Formula, Symmetry, System, Method, Remark, Result, experimental value
Ba4PBr5, Immm, -, r2SCAN meta-GGA, -, electron effective mass 0.53 m_e, -
CaAu5, F-43m, -, r2SCAN meta-GGA, -, formation energy -0.44 eV/atom, -
Cs2KYCl6, "Fm-3m, No. 225", -, r2SCAN meta-GGA, -, calculated band gap 5.76 eV, -
Cs2SrSn2Se2S2, C2/m, -, optB88-vdW, doubtful, electron effective mass 0.52 m_e, -
Ga4PAs2Sb, "Pmm2, No. 25", -, DFT (PBEsol), without LO-TO splitting, highest zone-center phonon 348 cm-1, -
NaScRuH6, "F-43m, No. 216", -, HSE06 hybrid DFT, -, electron effective mass 0.85 m_e, -
NbIrPb, "F-43m, No. 216", -, DFT (PBEsol), without LO-TO splitting, highest zone-center phonon 182 cm-1, -
Al3P2As, "P-4m2, No. 115", at 2 GPa, DFT (PBEsol), without LO-TO splitting, highest zone-center phonon 472 cm-1, -
LuAuO2, "R-3m, No. 166", -, MACE-MPA-0 (machine-learned potential), -, lowest optical phonon at the zone centre (negative if imaginary) 76.52 cm⁻¹, -
SiO2, "P21/c, No. 14", -2.4% biaxial strain in the (001) plane, PET-OMAD-S (machine-learned potential), -, "energy relative to the unstrained cell 1.909 meV/atom; mean in-plane stress, positive in tension -0.853 GPa", -
Hf2RuN3, "Immm, No. 71", -, DFT (PBEsol), -, calculated band gap 0.00 eV, -
SrAuSF, "P4/nmm, No. 129", -, DD-RSH-CAM, -, calculated smallest direct gap 2.003 eV, -
BaScLiSSe2, "Cmcm, No. 63", +1% biaxial strain in the (100) plane, DFT (PBEsol), without LO-TO splitting, highest zone-center phonon 447 cm-1, -
CaHSCl, P63mc, -, r2SCAN meta-GGA, -, lowest optical phonon at the zone centre (negative if imaginary) 19.41 cm⁻¹; mean electronic relative permittivity 2.807; long-wavelength refractive index (mean over directions) 1.675; birefringence (extraordinary less ordinary index) -0.091, -
CsGeO6I, P312, -, SevenNet-0 (machine-learned potential), -, lowest optical phonon at the zone centre (negative if imaginary) 47.49 cm⁻¹, -
HfTi3Ge2C6, "P3m1, No. 156", -, vdW-DF, -, calculated band gap 0.96 eV, -
MgZrIrNi, F-43m, -, r2SCAN-L, -, volume 15.9 Å³/atom, -
RbSrH2F, "P4/mmm, No. 123", on the lattice of RbCaH2F, DFT (PBEsol), without LO-TO splitting, highest zone-center phonon 1415 cm-1, -
ordered AuIn0.5Al1.5, "P-4m2, No. 115", -, HSE06 hybrid DFT, without LO-TO splitting, highest zone-center phonon 274 cm-1, -
In2Se, "C2/m, No. 12", on the lattice of In2Te, HSE06 hybrid DFT, -, density of states within about 0.2 eV of the Fermi level 0.127 states/eV per atom, -
TiTaAgAl, "Pmmm, No. 47", -, r2SCAN meta-GGA, -, formation energy -0.06 eV/atom, -
KLuO2, "R-3m, No. 166", -, HSE06 hybrid DFT, -, lowest optical phonon at the zone centre (negative if imaginary) 100.5 cm⁻¹, -
In4NAs2Sb, "I-42m, No. 121", at 0.5 GPa, r2SCAN meta-GGA, -, lowest optical phonon at the zone centre (negative if imaginary) 53.33 cm⁻¹, -
periclase (MgO), -, +4.5% shear strain between [001] and [110], r2SCAN+D3(BJ), without LO-TO splitting, highest zone-center phonon 414 cm-1, "unstrained MgO (rocksalt, Fm-3m): highest zone-centre phonon 396 cm⁻¹ (single crystal, 300 K, infrared spectroscopic ellipsometry)"